Crystal	Space group	Case	Theory	Remark	Result	observed
WMoS2Se2	-	sheet, +1.6% biaxial strain in its plane	GFN1-xTB (tight binding)	-	strain energy per atom 5.532 meV atom⁻¹; average in-plane stress (tensile positive) 1.728 N/m	-
WTiO5	Pmn2_1	-1.6% isotropic strain within the (001) plane	PET-OMat-S (machine-learned potential)	-	strain energy per atom 8.291 meV atom⁻¹; ⟨σ_∥⟩ (tension positive) -6.447 GPa	-
Pb2LuAsO6	P4/mmm	-	GGA-PBE	-	mean atomic volume 14.0 A^3/atom	-
ZnMg2O3	P3m1	+0.8% isotropic strain within the (0001) plane	PET-OMat-S (machine-learned potential)	-	mean atomic volume 12.4 A^3/atom	-
Tl2TeI6	Fm-3m	-	r²SCAN	-	formation enthalpy -0.55 eV atom⁻¹	-
Sn5SiGe6	P31m	-1% isotropic strain within the (0001) plane	GGA-PBE	-	mean atomic volume 28.0 A^3/atom	-
Ni5Co4Fe2Mn	Pmmm	at p = 8 GPa	GGA-PBE	-	total magnetic moment per atom 1.27 μ_B/atom	-
GeBi2Te4	I-4m2	-	GGA-PBE	-	mean atomic volume 34.2 A^3/atom	GeBi2Te4 (R-3m): volume = 29.61 Å³/atom (diffraction)
KLiAu2S2	Amm2	-	PET-MAD-S 1.6+D3(BJ) (machine-learned potential)	without LO-TO splitting	maximum zone-center phonon frequency (no LO-TO splitting) 338 1/cm	-
CuSbS2	P3m1	-	LDA	-	density of states N(E) averaged over approximately E_F ± 0.2 eV 0.607 states/eV per atom; mean carrier speed at the Fermi energy 4.032 10⁵ m/s	-
MgCo4Ge6	I-42m	-	GGA-PBE	-	total magnetic moment per atom 0.00 μ_B/atom	-
Co6MoAl	P-6m2	+1.6% (11-20) biaxial strain, out-of-plane dimension fixed	EAM (force field)	-	strain energy per atom 6.103 meV atom⁻¹; ⟨σ_∥⟩ (tension positive) 4.824 GPa	-
NbNaO3	R3m	+1.6% isotropic strain within the (0001) plane	GGA-PBEsol	-	strain energy per atom 4.929 meV atom⁻¹; ⟨σ_∥⟩ (tension positive) 4.246 GPa	-
PtTiSi	Pnma	-2.4% isotropic strain within the (100) plane	GGA-PBE	-	strain energy per atom 19.38 meV atom⁻¹; ⟨σ_∥⟩ (tension positive) -8.781 GPa	-
SnWSe4	P-6m2	-	PBE+D3(BJ)	-	length of lattice vector a 3.499 Å; length of lattice vector c 12.63 Å; crystallographic density D_x 7.665 g/cc; mean NN distance 2.643 Å	-
HgCdBr4	P-4m2	+1.5% (001) biaxial strain, out-of-plane dimension fixed	PBE+D3	-	strain energy per atom 1.725 meV atom⁻¹; ⟨σ_∥⟩ (tension positive) 0.527 GPa	-
GaIn2P2As	P3m1	+3% isotropic strain within the (10-10) plane	GGA-PBEsol	-	strain energy per atom 16.28 meV atom⁻¹; ⟨σ_∥⟩ (tension positive) 3.518 GPa	-
W2CSi	P-6m2	-	PET-MAD-S 1.6 (machine-learned potential)	-	incompressibility 278 GPa	-
PtIrSi4	R-3m	at p = 2 GPa	RPBE	-	density of states N(E) averaged over approximately E_F ± 0.2 eV 0.201 states/eV per atom	-
C	Fd-3m	-0.75% biaxial strain in the (111) plane	PBE+D4	-	calculated band gap 4.55 eV	unstrained C (diamond, Fd-3m): band gap = 5.4 eV (0 K)
AgInSTe	C2	C2 order	PW91	doubtful: it includes the strain energy of another functional's geometry	formation enthalpy -0.33 eV atom⁻¹	-
rutile HfO2	-	-	LDA+U	-	calculated band gap 3.87 eV	HfO2 (phase not stated): band gap = 5.68 eV (approximate value)
SnGe3	R3m	-1% uniaxial strain along [11-20]	LDA	-	density of states N(E) averaged over approximately E_F ± 0.2 eV 0.040 states/eV per atom; strain energy per atom 0.810 meV atom⁻¹; uniaxial normal stress (compression negative) -1.046 GPa	-
VTiCa2O6	P4/mmm	at p = 6 GPa	GGA-PBE	-	calculated band gap 0.00 eV	-